When Sr2NbSbO7 [Cm, #8] is calculated with SOGGA11 (remark: doubtful: it includes the strain energy of another functional's geometry), the mixing energy relative to Sr2Nb2O7 and Sr2Sb2O7 in the Cmc21 structure is -15.34 meV per atom.
We ran DFT (LDA) on Sc(In) in AgInTe2 [I-42d, #122] (substituted fraction x = 1/8) and found that its calculated largest gap near E_F is 0.253 eV and its calculated gap between the highest occupied and lowest unoccupied levels is 0.253 eV. In experiments on undoped AgInTe2 (I-42d), the band gap is 0.96 eV.
We ran DFT-r2SCAN on CoPt2O6 [P-31m, #162] and found that its lattice parameter a is 5.125 Å, its cell parameter along the c axis is 4.145 Å, its mass density is 9.602 g/cm^3, its average nearest-neighbor distance ⟨d_NN⟩ is 1.993 Å and its minimum nearest-neighbour distance is 1.989 Å.
We ran DFT-PBEsol on I(Te) in tetragonal InTe [I4/mcm, #140] (substituted fraction x = 1/16) (remark: doubtful: it includes the strain energy of another functional's geometry) and found that its energy of substitution is 0.00 eV.
We ran PET-OMat-S (machine-learned potential) on La4NiPdN4 [Cmmm, #65] and found that its E_form is -1.20 eV per atom.
We ran r2SCAN+D3(BJ)-ATM on Ti2Nb5Mo [I4/mmm, #139] and found that its density of states N(E) averaged over approximately E_F ± 0.2 eV is 1.455 states/eV per atom.
When Cu(Mg)^{0} (site 1 of 3) in Mg6CuGaO8 [P4/mmm, #123] (32-atom host supercell) is calculated with MS-B86bl, the density of states N(E) averaged over approximately E_F ± 0.4 eV is 0.175 states/eV per atom.
When Ti6HfIn [Amm2, #38] is calculated with PET-OMat-S (machine-learned potential), the V/N is 18.5 Å3/atom.
We ran r2SCAN+SOC on Sc4AuSe3 [P2/c, #13] and found that its density of states N(E) averaged over approximately E_F ± 0.4 eV is 0.520 states/eV per atom.
When Va(Sb)^{0} in a sheet of GaAl3N3Sb (32-atom host supercell) is calculated with r2SCAN+D4 (remark: doubtful), the electron work function is 4.45 eV.
When Va(P)^{0} in La3PSe2 [Immm, #71] (30-atom host supercell) is calculated with TASK, the density of states N(E) averaged over approximately E_F ± 0.4 eV is 0.467 states/eV per atom.
When Ag2VPO6 [C2/m, #12] is calculated with DFT-PBEsol, the average distance d_avg from V to the 2 nearest atoms is 1.673 Å.
When the In4GaTe4Se (100) surface [Imm2, #44] (6.4 Å thick) is calculated with DFT-PBEsol, the surface energy σ is 0.42 J/m2.
When ZrO2I2 [P-1, #2] is calculated with r2SCAN+D3(BJ), the V/N is 26.9 Å3/atom.
When Ni substituting for Fe in Rh2O3(II)-type Fe2O3 [Pbcn] (1 in 16) is calculated with DFT-HSE06 (remark: doubtful: the run may have ended in a false, metastable or unconverged electronic or spin state), the calculated largest gap near E_F is 1.670 eV, the calculated gap between the highest occupied and lowest unoccupied levels is 1.670 eV, the total spin moment m_s of the cell is 52 Bohr magnetons and the largest local magnetic moment (spin contribution) is 4.152 Bohr magnetons. When Fe2O3 (R-3c) is measured, the optical gap is 2.15 eV (roughly, at room temperature, from the reflectance spectrum, on a powder).
We ran r2SCAN0 on Br(Hg)^{0} in Ag2HgBr4 [I-42m, #121] (35-atom host supercell) and found that its calculated largest gap near E_F is 2.339 eV, its calculated gap between the highest occupied and lowest unoccupied levels is 0.916 eV, its total spin moment m_s of the cell is 1 Bohr magnetons and its largest local magnetic moment (spin contribution) is 0.110 Bohr magnetons.